DFT results

GaAl2As3 (P3m1), -1.2% biaxial strain in the (0001) plane by GFN1-xTB (tight binding) => volume per atom 22.1 Å3/atom
orthorhombic Hf3WO8 (Pmmm, #47) by MACE-MPA-0 (machine-learned potential) => volume per atom 10.8 Å3/atom
rutile SnO2 by DFT (PBEsol) (remark: without LO-TO splitting) => maximum zone-center phonon frequency (no LO-TO splitting) 733 cm^-1 [lab value: highest zone-centre phonon = 781 cm⁻¹ (Raman)]
tetragonal TaNbV2O10 (P4, #75) by SevenNet-0 (machine-learned potential) (remark: without LO-TO splitting) => maximum zone-center phonon frequency (no LO-TO splitting) 943 cm^-1
Pt3Cd3Ga2 (Pmm2) by MACE-MPA-0 (machine-learned potential) => formation energy -0.26 eV per atom
HfO2 (P42/nmc), -2% biaxial strain in the (001) plane by HSE06@PBE => theoretical Eg^dir 6.564 eV [lab value: unstrained HfO2 (phase not stated): smallest direct gap = 5.9 eV]
trigonal W2SeTe3 (P3m1, #156) by HSE06@PBE => theoretical Eg 1.11 eV
monoclinic Sn5O6 (P21/c, #14), +1% [001] uniaxial strain by PBE+D3(BJ) => lattice parameter a 13.43 Å, unit-cell edge length b 4.852 Å, c-axis lattice parameter 5.921 Å, mass density 5.945 g cm⁻³, nearest-neighbor distance averaged over all atoms 2.095 Å, shortest bond length from Sn to its first coordination sphere 2.092 Å
WTi3CN3 (P3m1), +1% uniaxial strain along [11-20] by DFT (PBE) => average transverse strain -0.191 %
TaTiSe4 (P-6m2) by PBE+D3(BJ) => bulk modulus K 50 GPa
tetragonal CaMgNH (I41md, #109) by LAK (remark: doubtful: it includes the strain energy of another functional's geometry) => total-energy difference E − E(ordered I-4m2) -22.54 meV atom⁻¹
W2MoO9 (Cmmm), +1% uniaxial strain along [010] by DFT (PBEsol) => volume per atom 15.1 Å3/atom
MgZnSe2 (R-3m), at 1 GPa by WC => theoretical Eg 0.28 eV
La4N2Se3 (Pnnm) by DFT (PBE) => formation energy -1.84 eV per atom
trigonal Na2CuCl3 (P-3m1, #164), under an applied pressure of 3 GPa by DFT (PBEsol) => lattice parameter a 3.735 Å, c-axis lattice parameter 9.039 Å, mass density 3.283 g cm⁻³, nearest-neighbor distance averaged over all atoms 2.601 Å, shortest bond length from Cu to its first coordination sphere 2.510 Å, maximum first-shell Cu–neighbour separation r_max 2.510 Å
monoclinic TeMo3O12 (Pm, #6) by rev-vdW-DF2 => volume per atom 12.5 Å3/atom
L10 CuNi (P4/mmm, #123), +2% [100] uniaxial strain by DFT (PBE) => strain energy Es 2.372 meV atom⁻¹, uniaxial stress (+ tensile, − compressive) 2.683 GPa
L10 FePt, under an applied pressure of 1.5 GPa by EAM (force field) => volume per atom 12.8 Å3/atom [lab value: FePt (P4/mmm) at ambient pressure: volume = 13.80 Å³/atom (diffraction)]
AuGaPAs (Pm) by PET-MAD-S 1.6 (machine-learned potential) => bulk modulus K 74 GPa
trigonal CdSiNSb (P3m1, #156), -0.75% [1-100] uniaxial strain by MACE-MPA-0 (machine-learned potential) => volume per atom 21.6 Å3/atom
Fe (I4/mmm), +2.4% uniaxial strain along [001], other dimensions held by EAM (force field) => largest normal-mode wavenumber at the simulation cell's Brillouin-zone center 242.4 cm^-1
w-BN, +3% [0001] uniaxial strain by DFT (r2SCAN) => total (electronic + ionic) dielectric constant 7.1 [lab value: unstrained BN (phase not stated): static permittivity = 7.1 (298 K, from infrared measurement)]
hexagonal CuIn2GeO6 (P-6m2, #187) by DFT (PBE) (remark: doubtful) => formation energy -1.27 eV per atom
CsScMo2O8 (P-3m1), +1% uniaxial strain along [1-100] by DFT (PBE) => lattice parameter a 5.920 Å, c-axis lattice parameter 8.369 Å, mass density 3.277 g cm⁻³, nearest-neighbor distance averaged over all atoms 1.931 Å, shortest bond length from Sc to its first coordination sphere 2.105 Å, maximum first-shell Sc–neighbour separation r_max 2.112 Å